According to DFT (LDA), HfZrCN (Cm, monoclinic) (+0.8% axial strain in the [100] direction) has a volume of 11.9 Å³ per atom. According to PET-MAD-S 1.6+D3(BJ) (machine-learned potential), TaVSe5 (Pm) (at 6 GPa) (remark: doubtful: it relaxed to a cell whose proportions differ from the given one's by over 8%) has a volume of 21.8 Å³ per atom. At the DFT-r2SCAN level, SrGaAl₂As (P3m1, trigonal) shows a volume of 23.4 Å³ per atom. According to DFT-PBE, rutile titanium dioxide has a volume of 10.7 Å³ per atom. Measurements on TiO2 (P42/mnm) find a volume of 10.39 Å³/atom (diffraction). According to DFT-PBE, In₂Bi (P6/mmm, hexagonal) has a volume of 29.6 Å³ per atom. At the MACE-MPA-0 (machine-learned potential) level, Ni₃AlBi (P6̄m2, hexagonal) shows a volume of 15.7 Å³ per atom. According to DFT-PBEsol, A15 V₃Ge has a volume of 13.0 Å³ per atom. When it is measured, the volume is 13.65 Å³/atom (diffraction). According to DFT-r2SCAN, B1 sodium fluoride ((001) biaxial strain, ε = -1%) has a volume of 11.8 Å³ per atom. In the lab, unstrained NaF (Fm-3m) shows a volume of 12.44 Å³/atom (303 K, diffraction). At the DFT-r2SCAN level, SnGePb (Imm2, orthorhombic) shows a volume of 33.0 Å³ per atom. According to DFT-PBE, K₄Mg₂Ni₆Au (R3̄m, rhombohedral) has a volume of 21.7 Å³ per atom. According to PBE+D3(BJ), MoWSe4 (P-3m1) has a volume of 19.8 Å³ per atom. According to DFT-PBEsol, NaCl-type tin selenide (+1.5% axial strain in the [001] direction) has a volume of 26.5 Å³ per atom. Measurements on unstrained SnSe (Fm-3m) find a volume of 27.27 Å³/atom (diffraction).